Computed values

r2SCAN meta-GGA run on BaSnS2 [P21/c] finished: E_form = -1.51 eV/atom
optB88-vdW run on α-SrTa₂O₆ finished: E_form = -3.31 eV/atom
revPBE run on rocksalt EuSe finished: E_form = -1.98 eV/atom [experiment: formation enthalpy = -450.4 kJ/mol (298.15 K, derived from mean atomisation enthalpy, Knudsen effusion mass spectrometry)]
MS2 run on Rb5Li6B11O22 [C2] finished: E_form = -2.38 eV/atom
revPBE+D3 run on inverse perovskite LiBaF₃ finished: E_form = -3.51 eV/atom
HSE06 hybrid DFT run on zircon-type YCrO₄ finished: E_form = -2.59 eV/atom
DFT (PBEsol) run on Zr2Ga [I4/mcm] finished: E_form = -0.51 eV/atom [experiment: formation enthalpy = -160 kJ/mol (give or take 0.022, by direct synthesis calorimetry)]
HSE06 hybrid DFT run on inverse spinel NiFe₂O₄ [Imma, No. 74] finished: E_form = -1.72 eV/atom [experiment: NiFe2O4 (cubic, Fd-3m): formation enthalpy = -1077 kJ/mol]